Within r2SCAN, FeNiSi [Pnma] is found to have a volume of 11.4 Å³/atom.

Within r²SCAN+rVV10, HgCd₂TeSe₂ [Cmc2₁] is found to have a volume of 30.5 Å³/atom.

Within r2SCAN, sodium zirconate [C2/m] is found to have a volume of 12.4 Å³/atom.

Mg₄CoIn₇Sn₄As₁₆ [I-4] was studied in r²SCAN+rVV10, where its volume equals 27.1 Å³/atom.

Mg₂GaSbN₄ [Pmn2₁] was studied in r2SCAN, where its volume equals 12.8 Å³/atom.

Within r2SCAN, YO(OH) [P21/m] is found to have a volume of 11.0 Å³/atom.

Within PBEsol, La₂C₂Se [C2/c] is found to have a volume of 21.0 Å³/atom.

Within r²SCAN+rVV10, Zn₂NBr [Pna2₁] is found to have a volume of 17.6 Å³/atom.

Within r2SCAN, YAl₇N₈ [Cm] is found to have a volume of 11.3 Å³/atom.

Li₆Pt₂Sn [R-3m] was studied in r2SCAN, where its volume equals 14.7 Å³/atom.

Within r²SCANh, Be₈Cd₈Ge₁₆BiP₃₁ [P1] is found to have a volume of 20.1 Å³/atom.

CrVO4-type vanadium(III) phosphate [Cmcm] was studied in r²SCAN+U, where its volume equals 10.8 Å³/atom. Measurements on it find a volume of 10.65 Å³/atom (diffraction).

Pt₂GaSb [P-6m2] was studied in r2SCAN, where its volume equals 18.9 Å³/atom.

Within HSE06, CuMg₂InSe₄ [I-42m] is found to have a volume of 25.7 Å³/atom.

Within r²SCAN+rVV10, Zr₃S [P4₂/n] is found to have a volume of 19.1 Å³/atom.

HfNi₂Si₂ [I4/mmm] was studied in r2SCAN, where its volume equals 13.3 Å³/atom.

Within r2SCAN, Mn5Co6Ge [Immm] is found to have a volume of 11.5 Å³/atom.

Ni₃₂Si₃₂F [Cm] (spin-paired calculation) was studied in r2SCAN, where its volume equals 12.0 Å³/atom.

Within r2SCAN, La3AuSi3 [Imm2] is found to have a volume of 25.0 Å³/atom.

MgZr(BO₃)₂ [R-3] was studied in r2SCAN, where its volume equals 9.9 Å³/atom.

D8m pentamolybdenum trisilicide was studied in r2SCAN, where its volume equals 14.2 Å³/atom. As measured, it has a volume of 14.17 Å³/atom (diffraction).

Zr6MnBi2 [P-62m] was studied in r2SCAN, where its volume equals 22.7 Å³/atom.

SmNiSi₃ [Cmmm] was studied in r2SCAN, where its volume equals 16.8 Å³/atom.

TiNbSbO₆ [Pna2₁] was studied in r2SCAN, where its volume equals 12.9 Å³/atom.

Within r2SCAN, Ba₅Mg₄Au₄ [C2/m] is found to have a volume of 34.8 Å³/atom.

Mg₂HfS₄ [Cmmm] (spin-paired calculation) was studied in r2SCAN, where its volume equals 20.3 Å³/atom.

Sr₁₆Rh₈Ta₇NbO₄₈ [I4/m] was studied in r²SCANh, where its volume equals 12.4 Å³/atom.

Within r²SCAN+rVV10, Y₂InAl₂ [P4/mbm] is found to have a volume of 23.5 Å³/atom.

Within r2SCAN, Ta₂V₃Ru [R-3m] is found to have a volume of 15.0 Å³/atom.

SmMn6Ge6 [P6/mmm] was studied in r2SCAN, where its volume equals 14.8 Å³/atom.

SrSi₂B₂O₈ [P-1] was studied in r²SCAN+rVV10, where its volume equals 9.1 Å³/atom. As measured, SrSi2B2O8 (Pnma) has a volume of 11.08 Å³/atom (diffraction).

Within r2SCAN, Mg₇Ga [P-6m2] is found to have a volume of 21.8 Å³/atom.